Computed values

DFT-PBE run on HfZrGe2O8 (I-4), (001)-plane biaxial strain: +1.6% finished: volume = 10.9 A^3/atom
rigid-ion Morse (force field) run on SnGe2O6 (C2) finished: volume = 18.1 A^3/atom
MACE-MPA-0 (machine-learned potential) run on MoP2 (C2/m) finished: volume = 14.8 A^3/atom
DFT-PBE run on Li5V4O8 (F-43m) (remark: not the ground state) finished: volume = 8.8 A^3/atom
MACE-MPA-0+D3(BJ) (machine-learned potential) run on WMoS3Se (P3m1), at 3 GPa finished: volume = 17.6 A^3/atom
PET-OMat-S (machine-learned potential) run on GaAlN2 (P3m1), (0001)-plane biaxial strain: -3% finished: volume = 10.7 A^3/atom
DFT-PBE run on PdAu2In (P3m1), at 8 GPa finished: volume = 17.5 A^3/atom
DFT-PBE run on GeSiN2O (Cm), [010] axis strained uniaxially by +2% finished: volume = 13.2 A^3/atom
DFT-PBEsol run on Y3AlN4 (Cm) finished: volume = 15.4 A^3/atom
DFT-PBE run on spinel GeFe2O4 finished: volume = 10.8 A^3/atom [lab value: volume = 10.63 Å³/atom (diffraction)]
DFT-PBE run on TbCoGa2Al2 (Cmcm) finished: volume = 17.2 A^3/atom
PET-OMat-S (machine-learned potential) run on GeS (R3m), +0.75% biaxial strain in the (0001) plane finished: volume = 21.2 A^3/atom [lab value: unstrained GeS (Pnma): volume = 20.48 Å³/atom (diffraction)]